First-principles data

HfTaZn$_2$ (space group P4/mmm) by DFT-LDA => DOS near E$_F$ (about ±0.2 eV) 0.651 states/eV per atom, Fermi velocity averaged over the Fermi surface 4.093 10⁵ m/s
ordered RbBr$_{0.75}$I$_{0.25}$ (space group Cmmm) by DFT (r2SCAN) => average ε$_∞$ 2.472, long-wavelength index of refraction (isotropic average) 1.572
Cu$_2$Ga (space group P$\bar{3}$m1) by DFT (PBEsol) => atomic volume 12.4 Å^3/atom
BaPbI (space group R-3m), +2% uniaxial strain along [11-20] by SOGGA => calculated energy band gap 0.00 eV
CaLaTi$_4$Ir$_6$ (space group I4/mmm) by PET-MAD-S 1.6 (machine-learned potential) => E$_f$ -0.88 eV/atom
MoSn$_3$S$_6$Se$_2$ (space group C2/m) by DFT (r2SCAN) => E$_f$ -0.44 eV/atom
Mg$_4$NbPN$_6$ (space group Cm), keeping the Mg$_4$AsPN$_6$ lattice by DFT (r2SCAN) => mean NN distance 1.830 Å, average nearest-neighbor distance at the 4-coordinate Nb site 1.926 Å
rocksalt scandium monophosphide by DFT-LDA => DOS near E$_F$ (about ±0.4 eV) 0.146 states/eV per atom, arithmetic mean of the Voigt and Reuss shear moduli 69.02 GPa, E$_{VRH}$ 171.3 GPa, c$_{11}$ 254.6 GPa, c$_{12}$ 38.23 GPa, c$_{44}$ 50.68 GPa
Zr$_2$CrFe$_3$ (space group R$\bar{3}$m) by DFT (r2SCAN) (remark: not the ground state; doubtful) => min. optical phonon freq. at Γ (imag. as negative) 148.9 1/cm
Ti3Ir2CoAl3 (space group P-62m) by MACE-MPA-0 (machine-learned potential) => atomic volume 14.8 Å^3/atom
AuAl (space group P6$_3$/mmc) by OFR2 => atomic volume 18.1 Å^3/atom
CaAuP (space group P6$_3$/mmc) by DFT (r2SCAN) => atomic volume 20.8 Å^3/atom; vs measured: volume = 20.47 Å³/atom (diffraction)